- Al1 Y1 Zn1 (space group P63/mmc): DFT (r2SCAN) a 4.438 Å, lattice parameter c 7.271 Å
- anatase-type TiO2 doped with 2 Ti-site In and 2 O-site Cl per 8 formula units, most stable configuration found, fully relaxed cell, Cm symmetry, parent anatase axes a ≤ b: r2SCAN+rVV10 (remark: not checked against measurements; the anatase cell is probably only metastable) a 3.719 Å, lattice parameter b 4.792 Å, lattice parameter c 9.369 Å, V/Z 41.71 Å^3, largest deviation of α, β or γ from 90° 2.2 deg
- planar-constrained hexagonal h-GaN with 8.33% of the cations replaced by Sc, lattice-matched in plane to wurtzite (0001), biaxially strained by -3%, one SQS supercell (Ga44Sc4N48): DFT (LDA) (remark: not checked against measurements) lattice constant a 3.085 Å, lattice constant c 5.786 Å
- L21 Ni2HfSn: RPBE a 6.339 Å [experimental value: a = 6.24 Å (diffraction)]
- polar orthorhombic (Pca21) Hf0.5Zr0.5O2 with Sr on 3.12% of the cation sites and compensating vacancies on 1.56% of the O sites, (111) film at +3% biaxial strain, one quasi-random Zr16Hf15SrO63 cell: DFT (LDA) (remark: not checked against measurements) lattice constant a 5.260 Å, lattice constant b 5.070 Å, lattice constant c 5.084 Å
- sphalerite-type Al0.83Sc0.17N with Y occupying 12.5% of the cation sublattice, fully relaxed Al34Sc8Y6N48 supercell, one special quasi-random structure: r2SCAN+rVV10 (remark: not checked against measurements) lattice constant a 4.556 Å
- polar orthorhombic (Pca21) ZrO2 with Sr on 9.38% of the cation sites and compensating vacancies on 4.69% of the O sites, fully relaxed Zr29Sr3O61 supercell, one special quasi-random structure: DFT (PBEsol) (remark: not checked against measurements) lattice constant a 5.269 Å, lattice constant b 5.100 Å, lattice constant c 5.156 Å
- rutile TiO2 with 1 Lu for Ti and 1 F for O in 8 formula units, lowest arrangement found, stress-free, space group Imm2, the ideal rutile cell's axes a ≤ b: DFT (LDA) (remark: not checked against measurements) a 4.595 Å, lattice parameter b 4.595 Å, lattice parameter c 2.988 Å, V/Z 31.53 Å^3, largest deviation of α, β or γ from 90° 1.5 deg
- wurtzite GaN alloyed with B at 12.5% of the cation sites, fully relaxed Ga42B6N48 supercell, one special quasi-random structure: DFT (PBEsol) (remark: not checked against measurements) lattice constant a 3.103 Å, lattice constant c 5.065 Å
- wurtzite AlN with Ca on 8.33% of the cation sites and Zr on 8.33% of the cation sites, (0001) film at -1% biaxial strain, one quasi-random Al40Ca4Zr4N48 cell: r2SCAN+rVV10 (remark: not checked against measurements) lattice constant a 3.174 Å, lattice constant c 5.088 Å
- Hg1 S2 Ta1 (space group R-3m): DFT (r2SCAN) (remark: without dispersion, so weakly bound layers or chains may lie too far apart; the lattice has imaginary phonons at 295 K in one or more functionals) hexagonal lattice constant a 3.371 Å, cell dimension c referred to hexagonal axes 27.452 Å
- w-AlN with 12.5% O on the anion sublattice and 4.17% compensating vacancies on the cation sublattice, Al46N42O6 supercell, zero stress: DFT (LDA) (remark: not checked against measurements) lattice constant a 3.090 Å, lattice constant c 4.924 Å
- Zn/Hf co-doped rocksalt GaN with 12.5% Zn and 12.5% Hf on the cation sites, fully relaxed Ga36Zn6Hf6N48 supercell, one special quasi-random structure: r2SCAN+rVV10 (remark: not checked against measurements) lattice constant a 4.281 Å
- polar orthorhombic (Pca21) ZrO2 with Co on 9.38% of the cation sites and compensating vacancies on 4.69% of the O sites, fully relaxed Zr29Co3O61 supercell, one special quasi-random structure: DFT (PBEsol) (remark: not checked against measurements) lattice constant a 5.226 Å, lattice constant b 5.036 Å, lattice constant c 5.092 Å
- Hf0.5Zr0.5O2 in space group Pca2₁ (No. 29), (111) film, -1% biaxial strain, one Hf16Zr16O64 SQS: DFT (PBEsol) (remark: not checked against measurements) lattice constant a 5.217 Å, lattice constant b 5.017 Å, lattice constant c 5.040 Å
- Hf2GaSb3 (space group P-4m2): DFT (r2SCAN) a 3.909 Å, lattice parameter c 8.687 Å [experimental value: a = 3.898, c = 8.627 Å (X-ray powder diffraction)]
- Nb5 P4 Pd4 (space group I4/m): DFT (r2SCAN) a 10.385 Å, lattice parameter c 3.621 Å [experimental value: a = 10.306, c = 3.637 Å (295 K, diffraction)]
- wurtzite Al0.67Sc0.33N alloyed with Y at 8.33% of the cation sites, (0001) film, +2% biaxial strain, one Al28Sc16Y4N48 SQS: DFT (r2SCAN) (remark: not checked against measurements) lattice constant a 3.395 Å, lattice constant c 4.900 Å
- perovskite SrTiO3 with 1 Ti for Sr and 1 Sr vacancy in 8 formula units, lowest arrangement found, stress-free, space group P1, pseudocubic axes a ≤ b ≤ c: DFT (PBEsol) (remark: not checked against measurements; functionals give different space groups) a 3.839 Å, lattice parameter b 3.843 Å, lattice parameter c 3.989 Å, V/Z 58.83 Å^3, average bond angle at anions shared by neighboring octahedra 161.6 deg, largest deviation of α, β or γ from 90° 1.3 deg
- CaTiO3 crystallized in a perovskite lattice, (110) film at +2% biaxial strain, space group Pna21, pseudocubic axes a ≤ b: DFT (LDA) (remark: not checked against measurements) a 3.766 Å, lattice parameter b 3.766 Å, lattice parameter c 3.842 Å, V/Z 54.46 Å^3, average bond angle at anions shared by neighboring octahedra 153.1 deg, largest deviation of α, β or γ from 90° 2.3 deg
- Si,C-codoped wurtzite Al0.75Sc0.25N with 4.17% of the cation sites occupied by Si and 4.17% of the anion sites by C, fully relaxed Al34Sc12Si2C2N46 supercell, one special quasi-random structure: DFT (r2SCAN) (remark: not checked against measurements) lattice constant a 3.225 Å, lattice constant c 5.001 Å
- B2 TiRh: DFT (PBEsol) (remark: the lattice has imaginary phonons at 295 K in one or more functionals) a 3.0711 Å [experimental value: a = 3.126 Å (CsCl type, 1273 K, X-ray diffraction)]
- Ge1 Sc1 (space group Cmcm), lattice parameters ordered b > a > c: DFT (r2SCAN) a 4.013 Å, lattice parameter b 10.084 Å, lattice parameter c 3.768 Å [experimental value: a = 4.007, b = 10.06, c = 3.762 Å (powder, diffraction, on the paper's own axes)]
- Ca/Ti co-doped rocksalt AlN with 4.17% Ca and 4.17% Ti on the cation sites, fully relaxed Al44Ca2Ti2N48 supercell, one special quasi-random structure: DFT (r2SCAN) (remark: not checked against measurements) lattice constant a 4.090 Å